NbTi2Si2 [#127] by AM05 -> average DOS within approximately ±0.4 eV of the Fermi level 0.501 states/eV per atom
wurtzite CdSe [P63mc], +1% biaxial strain in the (10-10) plane by HSE -> computed bandgap energy 1.45 eV; vs experiment: unstrained CdSe (α, P63mc): band gap = 1.74 eV (298 K)
NbZrN2 [#12] by PBEsol+DMFT -> largest paramagnetic-state d-shell local moment at long times 0.165 μ_B, maximum short-time (τ = 0) d-shell moment 1.608 μ_B, quasiparticle mass enhancement 1/Z 1.104
ZnK3F6 [#2] by LDA (remark: doubtful: it includes the strain energy of another functional's geometry) -> enthalpy of formation -2.58 eV atom⁻¹
Mg5S4Te [#119] by SevenNet-0 (machine-learned potential) -> volume 25.1 Å³ per atom
ZnCdTl2F6 [#225] by GGA-PBEsol -> isotropic Poisson ratio (VRH) 0.366, polycrystalline longitudinal sound velocity 3.723 km s⁻¹, speed of sound (shear waves, polycrystal) 1.713 km s⁻¹, Debye temperature derived from elastic moduli 231.3 K
GaAl4As4Sb [Imm2] by AM05 -> computed min. direct gap 1.135 eV
In4GaP4Bi [#44] by r²SCAN -> cell length a 4.213 Å, length of lattice vector b 4.214 Å, unit-cell edge length c 30.15 Å, ρ_calc 5.348 g/cm^3, average distance from each atom to its closest neighbor 2.557 Å
CaZnGa [P63/mmc] by PET-OMAD-S (machine-learned potential) (remark: without LO-TO splitting) -> ω_max(Γ) 211 1/cm
Pb2Fe [#136] by MACE-MPA-0 (machine-learned potential) (remark: not the ground state) -> enthalpy of formation 0.40 eV atom⁻¹
Al6BAs7 [#160] by HSE (remark: doubtful: it includes the strain energy of another functional's geometry) -> enthalpy of formation -0.44 eV atom⁻¹
CsCl-type PdLu [#221] by GGA-PBEsol -> volume 19.5 Å³ per atom; vs experiment: volume = 19.91 Å³/atom (diffraction)
VMoS2Se2 [#156], at 3 gigapascals by optB86b-vdW -> magnetization M 0.12 μ_B/atom
Zn2ZrAl [#123] by PET-MAD-S 1.6 (machine-learned potential) (remark: doubtful: it relaxed to a cell whose proportions differ from the given one's by over 8%) -> elastic stiffness coefficient c44 89.38 GPa, isotropic Poisson ratio (VRH) 0.343, polycrystalline longitudinal sound velocity 4.848 km s⁻¹, speed of sound (shear waves, polycrystal) 2.371 km s⁻¹, Debye temperature derived from elastic moduli 311.0 K
KTlS5 [Cm] by LDA -> speed of sound (shear waves, polycrystal) 1.632 km s⁻¹, Debye temperature derived from elastic moduli 187.6 K
KRb3H4Po4 [Imm2] by LDA -> volume 30.5 Å³ per atom
PdBaSiGe2 [#107], (100) biaxial strain, ε = +3% by GGA-PBEsol (remark: without LO-TO splitting) -> ω_max(Γ) 271 1/cm
W3VSi4 [Pmmm] by PET-OMat-S (machine-learned potential) -> volume 14.2 Å³ per atom
Mg2Nb2IBr7 [Cm] by BEEF-vdW -> volume 29.4 Å³ per atom
SnY2CaO6 [#146], (10-10) biaxial strain, ε = +1.5% by LDA -> volume 13.7 Å³ per atom
RuLu2LiO6 [#14], under uniaxial strain of -2.4% in the [010] direction by HSE (remark: without LO-TO splitting) -> ω_max(Γ) 722 1/cm
CrB-type YSi by HSE12 -> computed bandgap energy 0.00 eV; vs experiment: band gap = 0 eV (metallic, no gap)
SnLi2GeSe3S [#8], (100) biaxial strain, ε = +0.8% by PBE0 -> computed bandgap energy 2.91 eV
Cu3TaTi4 [#123] by GGA-PBEsol -> average DOS within approximately ±0.2 eV of the Fermi level 1.287 states/eV per atom
TiHfMg2O6 [#146] by r²SCAN (remark: doubtful) -> reciprocal of the direction-averaged inverse hole effective mass 2.756 m_0
Zn2Ag2La [#69] by HSE -> volume 21.4 Å³ per atom
AlInP2 [#115], (001) biaxial strain, ε = +3% by evGW0@PBEsol -> computed bandgap energy 2.24 eV; vs experiment: Al0.5In0.5P (alloy, F-43m): smallest direct gap = 2.61 eV (film, 6e+17 carriers per cm³, p-type cladding layer in laser structure, photoreflectance)
ZnNi2Pd [#123] by HSE -> average DOS within approximately ±0.2 eV of the Fermi level 0.239 states/eV per atom, spin polarization ratio near the Fermi energy -30.96 %, maximum local spin moment 0.939 μ_B
KB2AsO6 [#148] by GGA-PBEsol -> volume 11.5 Å³ per atom
Ta2O5 [#43], constrained to the V2O5 lattice by r²SCAN -> ε(0) 32.1; vs experiment: unstrained Ta2O5 (β): static permittivity = 24 (292 K, at 1 kHz)
Al2InN3 [#156] by HISS -> computed min. direct gap 2.868 eV
Hg3MgS2Te2 [#6], (001) biaxial strain, ε = +0.8% by HSE -> computed bandgap energy 0.46 eV